DFT results

Formula & Space group & Case & expt. & Theory & Remark & Result \\
\hline
K5CuSe3 & P-62m & -1.5% biaxial strain in the (0001) plane & - & PBEsol & - & a 8.510 Å; lattice parameter c 4.842 Å; density 2.712 g/cm³; average nearest-neighbor distance ⟨d$_{NN}$⟩ 2.842 Å; shortest Se nearest-neighbour distance 2.376 Å; distance from Se to its farthest first-shell neighbor 2.376 Å \\
4H-copper & - & - & Cu (fcc, Fm-3m): density 8.9 g/cm³ (298 K) & PBE & - & a 2.563 Å; lattice parameter c 8.431 Å; density 8.800 g/cm³; average nearest-neighbor distance ⟨d$_{NN}$⟩ 2.563 Å \\
Fe$_{2}$RhCo & #63 & +3% biaxial strain in the (001) plane & - & PBE & - & a 6.039 Å; b lattice parameter 8.559 Å; lattice parameter c 4.024 Å; density 8.733 g/cm³; average nearest-neighbor distance ⟨d$_{NN}$⟩ 2.492 Å; shortest Rh nearest-neighbour distance 2.566 Å \\
ordered CdSe$_{0.5}$Te$_{0.5}$ & #187 & - & - & PBE & - & a 4.201 Å; lattice parameter c 6.948 Å; density 6.745 g/cm³; average nearest-neighbor distance ⟨d$_{NN}$⟩ 2.957 Å \\
VTaO4 & I41md & -1% biaxial strain in the (001) plane & - & PBEsol & - & a 6.560 Å; lattice parameter c 5.993 Å; density 7.620 g/cm³; average nearest-neighbor distance ⟨d$_{NN}$⟩ 1.958 Å; shortest V nearest-neighbour distance 1.940 Å; distance from V to its farthest first-shell neighbor 2.008 Å \\
GeSb2Se4 & I-4m2 & - & - & r²SCAN & - & a 5.698 Å; lattice parameter c 11.26 Å; density 5.742 g/cm³; average nearest-neighbor distance ⟨d$_{NN}$⟩ 2.818 Å \\
CaLi9Co2 & P6/mmm & - & - & PBEsol & - & a 9.133 Å; lattice parameter c 2.856 Å; density 1.774 g/cm³; average nearest-neighbor distance ⟨d$_{NN}$⟩ 2.624 Å \\
PbBiSbTe$_{4}$ & #119 & at 2 GPa & - & r²SCAN & - & a 6.211 Å; lattice parameter c 12.45 Å; density 7.252 g/cm³; average nearest-neighbor distance ⟨d$_{NN}$⟩ 3.081 Å; shortest Te nearest-neighbour distance 3.068 Å; distance from Te to its farthest first-shell neighbor 3.155 Å \\
Fe$_{3}$Co$_{8}$Pd & #10 & +1% biaxial strain in the (010) plane & - & PBEsol & - & a 5.052 Å; b lattice parameter 3.469 Å; lattice parameter c 7.982 Å; density 9.327 g/cm³; average nearest-neighbor distance ⟨d$_{NN}$⟩ 2.456 Å; shortest Pd nearest-neighbour distance 2.526 Å \\
β-CdH$_{2}$O$_{2}$ & - & +1.5% uniaxial strain along [11-20] & unstrained CdH2O2 (P-3m1): a = 3.475, c = 4.67 Å, density 4.79 g/cm³ (given as specific gravity) & r2SCAN+rVV10 & - & a 3.507 Å; lattice parameter c 4.534 Å; density 4.982 g/cm³; average nearest-neighbor distance ⟨d$_{NN}$⟩ 1.236 Å; shortest O nearest-neighbour distance 0.969 Å; distance from O to its farthest first-shell neighbor 0.969 Å \\
SrAl$_{2}$ZrO$_{6}$ & #155 & at 12 GPa & - & PBEsol & - & a 5.165 Å; lattice parameter c 12.42 Å; density 5.708 g/cm³; average nearest-neighbor distance ⟨d$_{NN}$⟩ 1.919 Å; shortest O nearest-neighbour distance 1.823 Å; distance from O to its farthest first-shell neighbor 2.054 Å \\
La$_{2}$NiLiSb$_{4}$ & #115 & - & - & PBE & - & a 4.459 Å; lattice parameter c 10.12 Å; density 6.854 g/cm³; average nearest-neighbor distance ⟨d$_{NN}$⟩ 2.929 Å; shortest Ni nearest-neighbour distance 2.622 Å; distance from Ni to its farthest first-shell neighbor 2.622 Å \\
Na$_{2}$Cd$_{3}$Te$_{4}$ & #215 & at 0.5 GPa & - & PBEsol & - & a 6.672 Å; density 4.997 g/cm³; average nearest-neighbor distance ⟨d$_{NN}$⟩ 2.882 Å; shortest Na nearest-neighbour distance 2.876 Å; distance from Na to its farthest first-shell neighbor 2.902 Å; relative change in volume ΔV/V$_{0}$ -1.600 % \\
Ti3MoCN & Imm2 & - & - & r²SCAN & - & a 4.159 Å; b lattice parameter 4.253 Å; lattice parameter c 8.722 Å; density 5.716 g/cm³; average nearest-neighbor distance ⟨d$_{NN}$⟩ 2.041 Å; shortest N nearest-neighbour distance 2.049 Å \\
RuRh3Co2 & C2/m & -1.2% biaxial strain in the (001) plane & - & PBEsol & - & a 4.485 Å; b lattice parameter 7.739 Å; lattice parameter c 4.493 Å; density 11.90 g/cm³; average nearest-neighbor distance ⟨d$_{NN}$⟩ 2.548 Å; shortest Ru nearest-neighbour distance 2.558 Å \\
Ta$_{2}$MoCo$_{9}$ & #160 & -1.6% biaxial strain in the (0001) plane & - & PBEsol & - & a 4.985 Å; lattice parameter c 18.58 Å; density 12.31 g/cm³; average nearest-neighbor distance ⟨d$_{NN}$⟩ 2.428 Å; shortest Co nearest-neighbour distance 2.361 Å; distance from Co to its farthest first-shell neighbor 2.624 Å \\
CuSbOSe & #160 & at 4 GPa & - & PBEsol & - & a 3.901 Å; lattice parameter c 15.69 Å; density 6.753 g/cm³; average nearest-neighbor distance ⟨d$_{NN}$⟩ 2.232 Å; shortest Sb nearest-neighbour distance 2.253 Å; distance from Sb to its farthest first-shell neighbor 2.253 Å \\
perovskite TlCrO$_{3}$ & - & - & a = 5.403, b = 7.647, c = 5.302 Å (293 K, synchrotron X-ray powder diffraction, on the paper's own axes) & PBE+U & - & a 5.519 Å; b lattice parameter 7.820 Å; lattice parameter c 5.401 Å \\
WMoRuCo & #47 & - & - & PBEsol & - & a 3.730 Å; b lattice parameter 3.802 Å; lattice parameter c 3.825 Å; density 13.46 g/cm³; average nearest-neighbor distance ⟨d$_{NN}$⟩ 2.663 Å \\
fcc iron & #225 & - & a = 3.65 Å (γ), density 7.65 g/cm³ (γ, fcc, high-temperature phase) & PBE & not the ground state & a 3.480 Å; density 8.804 g/cm³; average nearest-neighbor distance ⟨d$_{NN}$⟩ 2.461 Å \\
IrCu & #187 & +0.75% biaxial strain in the (0001) plane & - & PBEsol & - & a 2.674 Å; lattice parameter c 4.250 Å; density 16.14 g/cm³; average nearest-neighbor distance ⟨d$_{NN}$⟩ 2.627 Å; shortest Cu nearest-neighbour distance 2.627 Å; distance from Cu to its farthest first-shell neighbor 2.674 Å \\
hexagonal manganese telluride & - & - & a = 4.143 Å (α, NiAs type, 293 K), density 6 g/cm³ (hexagonal, 298 K) & PBE & - & a 4.093 Å; lattice parameter c 6.414 Å; density 6.516 g/cm³; average nearest-neighbor distance ⟨d$_{NN}$⟩ 2.856 Å \\
ordered Mg$_{0.5}$Zn$_{0.5}$O & #8 & - & - & PBEsol & - & a 11.71 Å; b lattice parameter 3.270 Å; lattice parameter c 5.612 Å; density 4.262 g/cm³; average nearest-neighbor distance ⟨d$_{NN}$⟩ 1.968 Å; conventional unit cell angle β 118.1 degrees \\
D023 zirconium trialuminide & #139 & at 7.5 GPa & ZrAl3 (tetragonal, I4/mmm) at ambient pressure: density 4.1 g/cm³; ZrAl3 (I4/mmm) at ambient pressure: a = 4.014, c = 17.315 Å (powder X-ray diffraction) & r²SCAN & - & a 3.921 Å; lattice parameter c 16.85 Å; density 4.415 g/cm³; average nearest-neighbor distance ⟨d$_{NN}$⟩ 2.774 Å; shortest Al nearest-neighbour distance 2.773 Å; distance from Al to its farthest first-shell neighbor 2.952 Å \\
BaMn4O6 & P-4m2 & - & - & PBE+U & - & a 4.113 Å; lattice parameter c 16.21 Å \\
cobalt(II) fluoride & #136 & +0.8% biaxial strain in the (001) plane & unstrained CoF2 (rutile, P42/mnm): a = 4.7, c = 3.19 Å; unstrained CoF2 (tetragonal, P42/mnm): density 4.46 g/cm³ & PBEsol & - & a 4.653 Å; lattice parameter c 3.166 Å; density 4.698 g/cm³; average nearest-neighbor distance ⟨d$_{NN}$⟩ 1.993 Å; shortest Co nearest-neighbour distance 1.993 Å; distance from Co to its farthest first-shell neighbor 2.046 Å \\
Pb$_{2}$CGe & #8 & -2% biaxial strain in the (100) plane & - & PBEsol & - & a 14.09 Å; b lattice parameter 3.549 Å; lattice parameter c 11.24 Å; density 8.941 g/cm³; average nearest-neighbor distance ⟨d$_{NN}$⟩ 2.407 Å; shortest C nearest-neighbour distance 2.227 Å \\
ordered Hf$_{0.5}$Ti$_{0.5}$O$_{2}$ & #125 & - & Hf0.5Ti0.5O2 (Pbcn): density 7.21 g/cm³ & r²SCAN & - & a 5.045 Å; lattice parameter c 4.866 Å; density 7.785 g/cm³; average nearest-neighbor distance ⟨d$_{NN}$⟩ 1.920 Å \\
bcc niobium & - & - & a = 3.3 Å (bcc, 293 K), density 8.57 g/cm³ (cubic, 298 K) & PBEsol & - & a 3.271 Å; density 8.820 g/cm³; average nearest-neighbor distance ⟨d$_{NN}$⟩ 2.832 Å \\
Ho$_{4}$MnS$_{7}$ & #8 & - & - & PBE & - & a 12.48 Å; b lattice parameter 3.787 Å; lattice parameter c 11.41 Å; conventional unit cell angle β 105.0 degrees \\
CuInI4 & P-3m1 & +1.2% biaxial strain in the (0001) plane & - & PBE+D3(BJ) & - & a 4.139 Å; lattice parameter c 25.85 Å; density 5.941 g/cm³; average nearest-neighbor distance ⟨d$_{NN}$⟩ 2.944 Å; shortest Cu nearest-neighbour distance 2.821 Å; distance from Cu to its farthest first-shell neighbor 2.823 Å \\
Al$_{4}$C$_{2}$Si & #160 & - & - & LDA & - & a 3.206 Å; lattice parameter c 31.93 Å; density 2.804 g/cm³; average nearest-neighbor distance ⟨d$_{NN}$⟩ 2.097 Å \\